trigonal GeSSe (space group P3m1) | DFT (LDA) | atomic volume 20.1 Å³ per atom
orthorhombic lithium silver oxide LiAg3O2 (space group Ibam), +1.5% equibiaxial strain in (001) | DFT-PBEsol | atomic volume 13.9 Å³ per atom; vs observed: unstrained LiAg3O2 (Ibam): volume 14.10 Å³/atom (diffraction)
HfZrTi2Si4 (space group Pm), +1.5% uniaxial strain along [010] | DFT-PBEsol | atomic volume 16.0 Å³ per atom
monoclinic Sn4Ge2Se3Te3 (space group P2/m) | rVV10 | atomic volume 29.7 Å³ per atom
gray selenium (Se) | PBEsol+D3(BJ) | atomic volume 22.3 Å³ per atom; vs observed: volume 26.10 Å³/atom (diffraction)
Fe14CoNi (space group Cmmm) | MACE-MPA-0 (machine-learned potential) | atomic volume 11.8 Å³ per atom
MgZr2O5 (space group Cmcm) | DFT-r2SCAN | atomic volume 13.5 Å³ per atom
tetragonal titanium iron tin carbide Ti2Fe4SnC (space group P4/mmm) | DFT-PBEsol | atomic volume 11.4 Å³ per atom
tetragonal indium aluminum arsenide In6AlAs7 (space group I-4m2), uniaxially strained by -3% along [110] | DFT-PBEsol | atomic volume 27.1 Å³ per atom
YSc4N5 (space group C2/m), +1% biaxial strain in the (001) plane | DFT-PBEsol | atomic volume 12.0 Å³ per atom
cubic calcium copper hydride CaCuH3 (space group Pm-3m) | DFT (LDA) | atomic volume 8.8 Å³ per atom
rhombohedral manganese selenide MnSe (space group R-3m), +1% equibiaxial strain in (11-20) | DFT-PBEsol | atomic volume 18.8 Å³ per atom; vs observed: unstrained MnSe (P63mc): volume 24.70 Å³/atom (diffraction)
klockmannite CuSe (space group P63/mmc), initial space group P63/mmc | PBE+D3(BJ) | atomic volume 19.6 Å³ per atom; vs observed: volume 19.31 Å³/atom (diffraction)
cubic yttrium thallium zinc phosphide Y3TlZnP4 (space group P-43m), uniaxially strained by -0.8% along [111] | SevenNet-0 (machine-learned potential) | atomic volume 30.2 Å³ per atom
tetragonal Zn2SSe (space group P-4m2), at a pressure of 3 GPa | DFT-PBEsol | atomic volume 20.0 Å³ per atom
full-Heusler MnFe2Si | DFT-r2SCAN (remark: not the ground state; doubtful) | atomic volume 11.0 Å³ per atom; vs observed: volume 10.92 Å³/atom (diffraction)